Computed values

r²SCAN gives Sc<sub>4</sub>P<sub>3</sub>S [I4/mmm, tetragonal] a volume of 18.5 Å³/atom.
r²SCAN predicts that YAgCr<sub>2</sub>O<sub>8</sub> [I-4m2, tetragonal] has a volume of 13.3 Å³/atom.
r²SCAN gives In3SbTe2 [Immm] a volume of 29.4 Å³/atom.
HSE06+D3 predicts that GaSiTe<sub>3</sub> [P-31m, trigonal] has a volume of 27.1 Å³/atom.
r²SCAN gives Cu<sub>2</sub>SiTeSe<sub>2</sub> [Imm2, orthorhombic] a volume of 22.4 Å³/atom.
r²SCAN gives Ti<sub>2</sub>NbO<sub>6</sub> [P4<sub>2</sub>/mnm, tetragonal] a volume of 10.9 Å³/atom.
r²SCAN gives Sc<sub>3</sub>MgIr<sub>2</sub> [P-3m1, trigonal] a volume of 17.8 Å³/atom.
r²SCAN gives K<sub>3</sub>GaS<sub>3</sub> [P2<sub>1</sub>/c, monoclinic] a volume of 27.9 Å³/atom.
r²SCAN predicts that PbRhTe [P2<sub>1</sub>/c, monoclinic] has a volume of 23.9 Å³/atom.
r²SCAN+rVV10 gives Ta<sub>7</sub>Mo [P4/mmm, tetragonal] a volume of 17.5 Å³/atom.
In the lab, Ta2O5 (Pmmm) shows a volume of 12.73 Å³/atom (diffraction). r²SCANh predicts that Ta2O5 [C2] has a volume of 11.1 Å³/atom.
r²SCAN+rVV10 gives KTlGeS<sub>3</sub> [C2/m, monoclinic] a volume of 27.1 Å³/atom.